Crystal, Space group, System, Theory, Result, measured
Cu2MoO4, C2/c, -, HSE, calculated band gap 1.89 eV, -
Pb2Os(CN)4, I4/mmm, -, r²SCAN, magnetic moment 0.00 μB per atom, -
TiNi3, R-3m, -, r²SCAN, volume 11.4 Å³ per atom, TiNi3 (P63/mmc): volume 11.67 Å³/atom (diffraction)
ilmenite-type NiMnO3, R-3, transition: Curie, r2SCAN+rVV10 fit to orders, Curie-Weiss temperature by the fit to orders -430 K; magnon bandwidth by the fit to orders 147 meV; spin-wave stiffness by the fit to orders 907 meV Å², -
GdW2N4, Pc, -, r²SCAN, formation energy -1.00 eV per atom, -
Hf4RuPt6Ga6, Im-3m, -, r²SCAN, density 14.48 g/cm³; energy above competing phases 49 meV/atom; cohesive energy 5.78 eV/atom, -
La2Pt2Sn, Cmcm, -, r²SCAN, density 10.01 g/cm³; energy above competing phases 75 meV/atom; cohesive energy 5.63 eV/atom; states at Fermi level 0.64 per eV per atom, -
Ba2AsCl, I41/amd, -, r2SCAN+rVV10, formation energy -2.03 eV per atom, -
TlCrO2, R-3m, -, r2SCAN+U, volume 13.1 Å³ per atom, -
Cs2MnSnTe4, I-42m, -, GGA-PBE, calculated least direct gap 0.95 eV, -
V5Sb4, I4/m, spin-restricted, r²SCAN, formation energy -0.17 eV per atom, -
CsRb2Au3Te3, R-3c, -, r2SCAN+rVV10, volume 36.7 Å³ per atom, -
BaCu2Cd(CN)4, P4/mmm, -, r²SCAN, formation energy -0.05 eV per atom, -
KBaBiCl6, P31c, -, HSE, calculated least direct gap 4.34 eV, -
Pt3Te2Se4, P3m1, -, a Pourbaix diagram, "share of its atoms other than O and H that dissolve or leave as gas at pH 1 and 0.8 V 67 %; volume of the solids with oxygen that it turns into at pH 1 and 0.8 V, over its own 0.0; driving force to decompose in water at pH 1 and 0.8 V 0.34 eV per atom", -
Cs2KCd3P3, P-62m, -, r2SCANh, magnetic moment 0.00 μB per atom, -
CuHgSbSe3, Cmc2_1, -, HSE, calculated band gap 1.17 eV, -
Cs2SbBrCl4, Cm, -, HSE, calculated band gap 3.81 eV, -
ZrRu3C, Pm-3m, -, r²SCAN, volume 13.5 Å³ per atom, -
ThNiIn, P-62m, -, r²SCAN, formation energy -0.52 eV per atom, -
Cs3SrBr5, C2/c, temperature: 200, Boltzmann equation in r2SCAN+rVV10, "mean width of the phonons, as a share of their frequency, at 200 K by the Boltzmann equation in r2SCAN 5.2 %; share of the lattice thermal conductivity that is tunnelling between modes at 200 K by the Boltzmann equation in r2SCAN 57 %", -
cubic lanthanum cobalt manganese oxide, -, -, GGA-PBE, volume 11.6 Å³ per atom, -
ordered Rb0.5Na0.5AuO2, Cmmm, -, HSE, calculated least direct gap 3.50 eV, -
AgAlSiTe4, I-4, -, HSE, calculated least direct gap 2.41 eV, -